Calculated properties

orthorhombic Na2Mg2CTe (#25) was studied in PET-OMAD-S (machine-learned potential), where its V/N equals 23.9 Å³ per atom. Within DFT-LDA, orthorhombic MnFe2Ni5 (#21) (ε_biax = +2% in the (001) plane) is found to have a calculated E_gap of 0.00 eV. Within TASK, rhombohedral ordered Sn0.125Si0.875 (#146) (at a pressure of 3 GPa) (remark: doubtful: the gap is so narrow that the bands may be crossed or inverted) is found to have a calculated smallest valence-to-conduction band gap at the same k-point of 0.156 eV. Within r2SCAN+rVV10, WRuIr2 (Pmm2) (+2% uniaxial strain along [001], other dimensions held) is found to have a near-Fermi-level density of states (DOS, window half-width ≈ 0.2 eV) of 0.535 states/eV per atom and a mean Fermi speed of 5.308 10⁵ m/s. Within PET-MAD-S 1.6 (machine-learned potential), monoclinic SbAl2PAs2 (#8) is found to have a V/N of 24.3 Å³ per atom. trigonal ZrSnS2Se2 (#164) was studied in r2SCAN meta-GGA (remark: doubtful: it includes the strain energy of another functional's geometry), where its ΔEf equals -1.03 eV per atom. W2S3Se (P3m1) was studied in PBE+D3(BJ), where its density ρ equals 8.367 g/cm3, its average nearest-neighbour interatomic distance equals 2.430 Å, its a-axis lattice constant equals 3.183 Å, its c equals 12.28 Å and its average of the 6 shortest interatomic distances from the W site equals 2.440 Å. Within GGA-PBEsol, orthorhombic Ba2SbNbO6 (#38) is found to have a ΔEf of -2.55 eV per atom. Within r2SCAN+SOC, P-Ti3AlC (remark: doubtful: it includes the strain energy of another functional's geometry) is found to have a ΔEf of -0.68 eV per atom. B32 LiGa was studied in PBEsol+D3(BJ), where its ΔEf equals -0.39 eV per atom. Experimentally, it has a formation enthalpy of -69 kJ/mol (by direct reaction calorimetry). CaSnTi2O6 (P4/mmm) was studied in PBEsol+U, where its calculated E_gap equals 1.89 eV. Within GGA-PBEsol, monoclinic Zr4PtZn (#12) (ε_biax = +1% in the (001) plane) is found to have a largest Zn–ligand distance in the first coordination shell of 2.894 Å and a perpendicular strain ε⊥ along the (001) normal of -0.900 %.